Compound; Symmetry; System; Theory; Remark; Result; lab value
F6 K1 Rh1; #148; (11-20) slab, thickness t = 3.7 Å; HSE06; -; calculated VBM–CBM gap 2.16 eV; -
B1 Ga4 N1 P4; #160; Pb-for-Ga substitution (site 4 of 4), on 1 of 12 sublattice sites; vdW-DF2; doubtful: the moment doesn't fit the electron count, so bands are partly filled on this k-mesh; "calculated widest band gap in the vicinity of the Fermi level 1.067 eV; calculated energy gap between occupied and unoccupied states 0.000 eV"; -
Au1 Bi1 Cu5 Sn5; #1; neutral Au interstitial, 24-atom host supercell, chemical potentials taken from the elemental phases; r²SCAN-L; doubtful: it includes the strain energy of another functional's geometry; E_f 0.87 eV; -
Ga1 Sb3 Zr2; #115; neutral Sb vacancy defect (9-fold site), 24-atom supercell; SCAN+rVV10; -; DOS near EF (about ±0.4 eV) 0.452 states/eV per atom; -
Pd2 Pt1 Te6; #164; Br-for-Te substitution (site 2 of 3), on 1 of 24 sublattice sites; PBEsol; -; DOS near EF (about ±0.4 eV) 0.454 states/eV per atom; -
L12 Pt3In; Pm-3m; Bi substituting for In, 1 in 8; r2SCAN; -; DOS near EF (about ±0.4 eV) 0.614 states/eV per atom; -
Ir2 La1 Sc1 Ti1; #119; -; HSE06; -; calculated VBM–CBM gap 0.00 eV; -
Ga2 La1 Pt1; #63; (001) slab, thickness t = 8.6 Å; optB88-vdW; -; DOS near EF (about ±0.2 eV) 0.951 states/eV per atom; -
orthorhombic PbCl2; -; (110) slab, thickness t = 3.6 Å; HSEsol; -; calculated VBM–CBM gap 4.30 eV; bulk PbCl2 (orthorhombic, Pnma): band gap 4.88 eV (298 K)
Al2 Fe3; #43; (010) slab, thickness t = 6.1 Å; HSE06; doubtful: the cells may differ in a second way, such as a distortion that only some of them made, so their differences needn't come from the stated change; total magnetic moment per atom 1.65 μ_B/atom; -
fischesserite Ag3AuSe2; -; Bi-for-Se substitution, on 1 of 8 sublattice sites; LAK; doubtful: it includes the strain energy of another functional's geometry; substitution energy E_sub 1.55 eV; -
scheelite SrWO4; #88; -; vdW-DF-C09; -; calculated Eg^dir 4.507 eV; -
YPtPdIn; P63mc; neutral Pd vacancy, 32-atom cell, from the pure elements; r2SCAN; -; E_f 1.47 eV; -
Au3 Mg1 Pd3; #176; Cu-for-Pd substitution, on 1 of 12 sublattice sites; r2SCAN; -; "lattice parameter a 7.463 angstrom; lattice constant c 4.702 angstrom; doped-site bond distance d_avg, averaged over the 12 nearest neighbours 2.809 angstrom; volume change per atom -0.544 %"; -
UNi2; P63/mmc; neutral Ni vacancy (site 2 of 2), 36-atom cell; r2SCAN; -; "DOS near EF (about ±0.4 eV) 1.378 states/eV per atom; spin polarization ratio near the Fermi energy 31.11 %; cell spin magnetic moment 20.08 μB; largest single-site spin moment (m_max) 1.569 μB"; -
Ti4MoNi; P4/mmm; (110) surface, 4.4 Å film; r2SCAN; -; specific surface energy 1.95 J m⁻²; -
O2 Zr1; -; (001) slab, approx. thickness 8 Å, S instead of the outermost O; PBE0@PBE; -; electron affinity χ 4.28 eV; -
B1 Ir6 Y2; #225; -; r²SCAN+rVV10; -; DOS near EF (about ±0.4 eV) 0.464 states/eV per atom; -
ScNi4Ga; Cmmm; neutral Sc vacancy, 36-atom cell; r2SCAN; -; DOS near EF (about ±0.4 eV) 0.736 states/eV per atom; -
Bi2 Li1 O6 Ru1; #14; neutral O vacancy defect (4-fold site), 40-atom host supercell, chemical potentials taken from the elemental phases; vdW-DF-cx; "not the ground state; doubtful: it includes the strain energy of another functional's geometry"; E_f 3.27 eV; -
TaMo3Se8; P-6m2; -; r²SCAN+rVV10; -; DOS near EF (about ±0.4 eV) 0.200 states/eV per atom; -
Co1 Ge1 Pd1; #129; -; r²SCAN+rVV10; -; "DOS near EF (about ±0.4 eV) 0.600 states/eV per atom; spin polarization ratio near the Fermi energy -69.98 %; largest single-site spin moment (m_max) 1.039 μB"; -
S4 Sn1 Ti1; #74; (110) slab, thickness t = 10.0 Å; revTPSS; -; ionization energy 6.29 eV; -
Ti2N; P-31m; (10-11) surface, 12.9 Å film; BEEF-vdW; -; work function 3.21 eV; -
Hf2 S7 Se3 Zr3; #8; 2D sheet, 1-layer; MS0; -; electron affinity χ 5.07 eV; -
CuSbSe; Pnma; (010) surface, 10.2 Å film; PBEsol; -; work function 4.79 eV; -
CdSnO3; R3c; -; HISS+SOC; -; "calculated Eg^dir 3.557 eV; orientationally averaged effective hole mass (harmonic average) 2.103 m_e"; CdSnO3 (Pnma): band gap 3.0 eV (powder)
Ag1 Al4 Pt3 Sr2; #115; La-for-Sr substitution, on 1 of 8 sublattice sites; r2SCAN; -; substitution energy E_sub -0.60 eV; -
Ni1 Sc6 Zn5; #65; neutral Sc vacancy defect (next to 1 Ni, 6 Sc and 7 Zn), 36-atom host supercell, chemical potentials taken from the elemental phases; r2SCAN; -; E_f 2.37 eV; -
Mg2 O1 S1; #122; -; r2SCAN; -; calculated VBM–CBM gap 3.26 eV; -
HfZr3S8; P2/m; sheet, 2 layers; HSE03; -; calculated VBM–CBM gap 1.76 eV; -
P3 Ti4; #220; neutral N interstitial, 28-atom supercell, P-rich conditions; OFR2; doubtful: it includes the strain energy of another functional's geometry; E_f 0.82 eV; -